First-principles data

DFT-r2SCAN gives the (100) surface of CoAlGe in P4/nmm (9.7 Å film) a density of states within about 0.2 eV of the Fermi energy of 0.414 states/eV per atom, a spin polarisation in the vicinity of the Fermi level of -12.59 % and a largest local spin magnetic moment μ_spin of 0.213 μB.
AM05 gives a (001) surface slab of Ag8Cu (about 11 Å thick ({311} on the underlying cubic axes), with Au for the outermost Ag) a density of states within about 0.2 eV of the Fermi energy of 0.265 states/eV per atom.
DFT-PBEsol gives the (0 0 1) Hf2CoNi6 surface in C2/m (5.9 Å film) a density of states within about 0.2 eV of the Fermi energy of 1.163 states/eV per atom, a spin polarisation in the vicinity of the Fermi level of -36.79 % and a largest local spin magnetic moment μ_spin of 0.892 μB.
HSEsol predicts that the (11-20) LaNiGa surface in P63/mmc (8.5 Å film) has a density of states within about 0.2 eV of the Fermi energy of 0.600 states/eV per atom.
MS0 gives the (1 1 0) Mg3IrAu2 surface in P4/mmm (6.6 Å film) (remark: doubtful) a density of states within about 0.2 eV of the Fermi energy of 0.396 states/eV per atom.
DFT-r2SCAN gives a (001) surface slab of Ag2In (about 12 Å thick ({0001} on the underlying hexagonal axes), with Sn for the outermost In) a density of states within about 0.2 eV of the Fermi energy of 0.317 states/eV per atom.
r2SCAN+SOC gives the (1 0 0) CaAuAl surface in P4/nmm (19.3 Å film) a density of states within about 0.2 eV of the Fermi energy of 0.477 states/eV per atom.
DFT-r2SCAN gives Fe4IrAl5 in P4/mmm (remark: doubtful: it relaxed to a cell whose proportions differ from the given one's by over 8%) a density of states within about 0.2 eV of the Fermi energy of 0.578 states/eV per atom, a spin polarisation in the vicinity of the Fermi level of -51.53 %, a single-crystal elastic constant C11 of 153.4 GPa, a single-crystal elastic constant C12 of 165.4 GPa, a single-crystal elastic constant C13 of 84.27 GPa and a single-crystal elastic constant C33 of 348.2 GPa.
DFT-PBEsol predicts that a (001) surface slab of MoIr2 (about 11 Å thick ({0001} on the underlying hexagonal axes), with Ni for the outermost Ir) has a density of states within about 0.2 eV of the Fermi energy of 0.976 states/eV per atom.
v2-sregTM gives the (10-10) Mo2PtC surface in P-3m1 (5.0 Å film) (remark: doubtful) a density of states within about 0.2 eV of the Fermi energy of 0.776 states/eV per atom.
rev-vdW-DF2 predicts that the (100) surface of TiSiNbGe3 in C2 (8.6 Å film) has a density of states within about 0.2 eV of the Fermi energy of 0.577 states/eV per atom.
DFT (LDA) predicts that the (11-20) TaNbC surface in P3m1 (7.8 Å film) has a density of states within about 0.2 eV of the Fermi energy of 0.619 states/eV per atom.
DFT-HSE06 gives the (0 1 0) SrMgAgAl2 surface in Imm2 (9.0 Å film) (remark: doubtful) a density of states within about 0.2 eV of the Fermi energy of 0.486 states/eV per atom.
PBEsol+SOC gives BaGdO2 in R-3m a density of states within about 0.2 eV of the Fermi energy of 0.392 states/eV per atom, a largest local spin magnetic moment μ_spin of 6.685 μB and a largest orbital moment magnitude on any atom of 0.062 μB.
DFT-r2SCAN predicts that the (110) surface of WIr2In in P4/mmm (12.1 Å film) has a density of states within about 0.2 eV of the Fermi energy of 0.539 states/eV per atom.
DFT-PBEsol predicts that a (010) surface slab of W5Ag (about 14 Å thick ({100} on the underlying cubic axes), with Ta for the outermost W) has a density of states within about 0.2 eV of the Fermi energy of 1.166 states/eV per atom.
DFT-PBEsol gives the (1 0 0) CrMnAl surface in I4mm (7.1 Å film) (remark: doubtful) a density of states within about 0.2 eV of the Fermi energy of 0.824 states/eV per atom, a spin polarisation in the vicinity of the Fermi level of 29.82 % and a largest local spin magnetic moment μ_spin of 3.110 μB.
DFT-HSE06 predicts that Ag9Cu in P4/mmm has a density of states within about 0.2 eV of the Fermi energy of 0.237 states/eV per atom.
r2SCAN+SOC gives the (001) surface of ScHfZr2 in Pnma (12.8 Å film) a density of states within about 0.2 eV of the Fermi energy of 0.970 states/eV per atom.
rev-vdW-DF2 gives the (1 0 0) CaLa2Ru surface in C2/m (12.6 Å film) a density of states within about 0.2 eV of the Fermi energy of 0.770 states/eV per atom.
r2SCAN+SOC predicts that the (0 0 1) HfTi4N4 surface in I4/m (8.4 Å film) has a density of states within about 0.2 eV of the Fermi energy of 0.454 states/eV per atom.
DFT-HSE06 predicts that the (1 1 0) Y4RuPt3 surface in P4/mmm (4.8 Å film) has a density of states within about 0.2 eV of the Fermi energy of 0.494 states/eV per atom.
DFT (LDA) predicts that the (1 0 0) Y5SiSe5 surface in C2/m (18.2 Å film) has a density of states within about 0.2 eV of the Fermi energy of 0.309 states/eV per atom.
rev-vdW-DF2 predicts that the (0 0 1) SnGe5 surface in P21/m (10.1 Å film, hydrogen-capped) has a density of states within about 0.2 eV of the Fermi energy of 0.025 states/eV per atom and a surface energy referenced to the bulk and molecular H2 of 0.452 J/m^2.
SG4 predicts that HfNiGa in P-62m has a density of states within about 0.2 eV of the Fermi energy of 0.325 states/eV per atom.
r2SCAN+SOC gives Ir2Zn2B in P4/mbm a density of states within about 0.2 eV of the Fermi energy of 0.381 states/eV per atom.
SOGGA predicts that a (11-20) surface slab of PdSe2 (about 8 Å thick) has a density of states within about 0.2 eV of the Fermi energy of 0.481 states/eV per atom.
DFT-PBEsol gives Ni4Zn in I4/m a density of states within about 0.2 eV of the Fermi energy of 1.279 states/eV per atom, a spin polarisation in the vicinity of the Fermi level of -54.71 % and a largest local spin magnetic moment μ_spin of 0.334 μB.
DFT-r2SCAN gives the (0001) Pd3Te2 surface in R32 (10.6 Å film) a density of states within about 0.2 eV of the Fermi energy of 0.700 states/eV per atom.
TM predicts that RhNi3 in P63/mmc has a density of states within about 0.2 eV of the Fermi energy of 1.500 states/eV per atom, a spin polarisation in the vicinity of the Fermi level of -71.04 % and a largest local spin magnetic moment μ_spin of 0.833 μB.
DFT-PBEsol gives CsCl-type NpAs a density of states within about 0.2 eV of the Fermi energy of 2.256 states/eV per atom, a Fermi velocity averaged over the Fermi surface of 1.350 10⁵ m/s, a spin polarisation in the vicinity of the Fermi level of 90.59 % and a largest local spin magnetic moment μ_spin of 3.755 μB. As measured, NpAs (Fm-3m) has an ordered moment of 2.5 μB (for Np).
DFT-PBEsol gives the (1 0 0) La3CoBi surface in I4/mcm (11.2 Å film) a density of states within about 0.2 eV of the Fermi energy of 0.917 states/eV per atom.